[HSE06+D3(BJ)] VPtSe4 (space group C2/m), 2D sheet, layer number N = 1: calculated band gap = 1.0 eV
[r2SCAN] HfFe2Al (space group P4/mmm), neutral hafnium monovacancy, periodic cell with 32 atoms: DOS within ~0.4 eV of E_F = 0.597 states/eV per atom, spin polarization near E_F = -7.99 %, net μ_spin per cell = 21.22 μ_B, highest spin magnetic moment among all atomic sites = 2.555 μ_B
[SCAN0] SrCaTe4 (space group P4/nbm): calculated band gap = 1.7 eV
[HSE12s] MoO3-II (space group P21/m), Ge substituting for Mo, 1 in 8: calculated widest gap in the density of states around E_F = 2.959 eV, calculated E_gap (HOMO-LUMO) = 2.959 eV, net μ_spin per cell = 2 μ_B, highest spin magnetic moment among all atomic sites = 1.064 μ_B; vs observed: undoped MoO3 (orthorhombic alpha-MoO3, Pnma): band gap = 3.2 eV
[mTASK] Mg4Ag2InGaS8 (space group Amm2): strong-absorption onset (α = 10 μm⁻¹) = 4.303 eV, reflectivity at 589 nm = 11.56 %, refractive index at 589 nm = 2.030, optical extinction coefficient at a wavelength of 589 nm = 0.000, refractive index at 193 nm = 2.300, optical extinction coefficient at a wavelength of 193 nm = 0.888
[r2SCAN] PdCuZnAl (110) surface (space group P4mm), 6.4 Å thick film: mean nearest-neighbor separation = 2.537 Å, film thickness measured between the outermost atomic centers = 4.444 Å, shortest interatomic distance d_min = 2.498 Å
[HSE06] ZrZn3 (0001) surface (space group P6_3/mmc), 10.8 Å thick film (remark: doubtful: it includes the strain energy of another functional's geometry): surface energy γ = 1.5 J/m^2
[BEEF-vdW] Cu2HgGeS3Te (010) surface (space group Cm), 7.9 Å thick film: calculated E_g (direct) = 1.227 eV